- cubic Ga1 Ni1 Ta1(110) surface (#216), half a layer of Ga1 Ni1 Ta1 termination above Ga1 Ni1 Ta1, from the bulk band edges: r²SCAN ionization potential (IP) 4.56 eV
- monoclinic F8 Ge3(010) surface (#14), 2 F termination above GeF, from the bulk band edges: HSE06 ionization potential (IP) 8.95 eV
- monoclinic Cu2 La1 O4(111) surface (#15), Cu termination above O, from the bulk band edges: r²SCAN ionization potential (IP) 4.99 eV
- monoclinic P6 Si4 Sr3(001) surface (#11), 2 P termination above Sr, from the bulk band edges: r²SCAN ionization potential (IP) 4.66 eV
- orthorhombic B1 S3 Sm1(010) surface (#33), S termination above S, from the bulk band edges: r²SCAN (remark: 4f levels left out) ionization potential (IP) 6.45 eV
- wolframite indium niobate(010) surface, 2 O termination above In, from the bulk band edges: r²SCAN ionization potential (IP) 7.20 eV
- C8H9CoNO6 (P-1), (110)-oriented surface, outermost layer H (out of HON), subsurface 2 H (out of 3 H), H (out of 3 H), ON (out of HON) and 2 H, from the bulk band edges: HSE06 ionization potential (IP) 5.87 eV
- cubic Ga1 Mo4 Se4 Te4(111) surface (#216), Ga termination above Se, from the bulk band edges: r²SCAN ionization potential (IP) 5.45 eV
- orthorhombic CaSnO$_{3}$ (calcium tin oxide) (#63), (130)-oriented surface, CaO termination above 2 O, from the bulk band edges: HSE06 ionization potential (IP) 6.10 eV [experiment: CaSnO3 (Pnma): ionisation energy 8.305 eV (film, 12 nm, in situ UPS)]
- monoclinic F1 Na1 O4 S1 Zn1(130) surface (#15), 2 O termination above OF, from the bulk band edges: r²SCAN ionization potential (IP) 7.69 eV
- orthorhombic B3 La1 Ni1 O7(221) surface (#67), 2 O termination above B, from the bulk band edges: r²SCAN+U ionization potential (IP) 6.52 eV
- monoclinic Ga1 La2 N3(10$\bar{1}$) surface (#15), LaGa termination above LaN$_{2}$, from the bulk band edges: r²SCAN ionization potential (IP) 3.36 eV